DFT results

Crystal; Symmetry; System; Method; Remark; Result; measured
PbZrGeSiO8; No. 3; -; PBE; -; average electron effective mass 0.33 m_e; -
InLuSi2O7; No. 5; -; HSE03; -; computed band gap E_g 5.2 eV; -
NbLaO4; No. 115; -; HSE03; -; computed band gap E_g 2.5 eV; NbLaO4 (monoclinic fergusonite, C2/c): band gap = 4.35 eV (powder, UV-vis diffuse reflectance)
Ta2ScLaO8; No. 8; -; MACE-MPA-0+D3(BJ) (machine-learned potential); -; mean atomic volume 13 Å^3/atom; -
Nb5CN4; No. 166; -; PET-OMAD-S (machine-learned potential); without LO-TO splitting; highest optical phonon frequency at Γ 658 cm^-1; -
wurtzite GaN; -; -1.5% axial strain along [0001] at fixed cross-section; HSE06@PBE; -; computed minimum direct band gap 3.312 eV; unstrained GaN (hexagonal, P63mc): band gap = 3.45 eV
InAsAlN3; No. 4; -; PBE; -; mean atomic volume 14 Å^3/atom; -
SnO; -; nanosheet, uniaxial strain ε_xx = -0.5%, x ∥ shortest lattice vector; WC; -; conduction band minimum below the vacuum level 2.3 eV; -
ordered Sc0.5In0.5N; No. 123; -; r2SCAN; -; mean atomic volume 12 Å^3/atom; -
HfZr2Al; Fm-3m; -; PBE; -; ΔH_f -0.1 eV atom⁻¹; -
ordered W0.75Mo0.25Si2; No. 12; -; PBEsol; -; ΔH_f -0.5 eV atom⁻¹; -
Ga2InAs3; No. 44; -; PBEsol; doubtful: it includes the strain energy of another functional's geometry; ΔH_f -0.3 eV atom⁻¹; -
α-NaS; No. 189; uniaxially strained by -2% along [1-100]; PET-MAD-S 1.6 (machine-learned potential); -; mean atomic volume 22 Å^3/atom; unstrained NaS (R-3m): volume = 26.23 Å³/atom (diffraction)
RuAl2; No. 225; -; r2SCAN+rVV10; -; "density of states within about 0.2 eV of the Fermi energy 0.383 states/eV per atom; average electron speed at the Fermi level 8.247 10⁵ m/s; isotropic shear modulus μ (Hill approximation) 44.98 GPa; aggregate Young's modulus Y (VRH) 121.8 GPa; elastic modulus C11 199.6 GPa; elastic modulus C12 107.7 GPa"; -
CuCsBr3; No. 194; -; PBE; -; computed band gap E_g 0.0 eV; CuCsBr3 (orthorhombic, face-sharing octahedral dimers, C2221): band gap = 1.8 eV (powder, 300 K, diffuse reflectance UV-Vis)
ZrHfSrBaO6; No. 84; -; HSE06; -; computed band gap E_g 5.2 eV; -
Ge2Ga2Te5; No. 164; -; r2SCAN+rVV10; -; "unit cell dimension a 4.091 Å; c 16.66 Å; calculated density 6.345 g cm⁻³; nearest-neighbor distance averaged over all atoms 2.812 Å; shortest bond length from Te to its first coordination sphere 2.714 Å; maximum first-shell bond length around tellurium 3.063 Å"; -
Hf3Zr2N5; Immm; -; PBE; -; ΔH_f -1.7 eV atom⁻¹; -
Hf2SrBaO6; No. 123; uniaxially strained by +2.4% along [110]; GLLB-SC; doubtful; directionally averaged hole effective mass (harmonic mean) 1.500 m_e; -
spinel Sn2SiN4; -; -; PBEsol; -; "Voigt-Reuss-Hill Poisson ratio ν_VRH 0.226; empirical-model Hv 22.00 GPa; longitudinal sound speed in the polycrystalline material 7.847 km/s; polycrystalline transverse sound velocity 4.668 km/s; Θ_D (elastic) 683.5 K"; -
Cr3Li2SeO8; No. 166; -; PBE; doubtful; "density of states within about 0.4 eV of the Fermi energy 0.128 states/eV per atom; spin polarization near the Fermi level 99.96 %"; -
ordered Ga0.6Al0.4Sb; No. 44; -; r2SCAN; -; mean atomic volume 29 Å^3/atom; -
Cd2CuMn; No. 123; ε_biax = -2.4% in the (001) plane; PBE; -; strain perpendicular to the (001) plane 4.588 %; -
face-centered cubic Au; -; -; CHGNet 0.3.0 (machine-learned potential); -; mean atomic volume 18 Å^3/atom; volume = 16.96 Å³/atom (diffraction)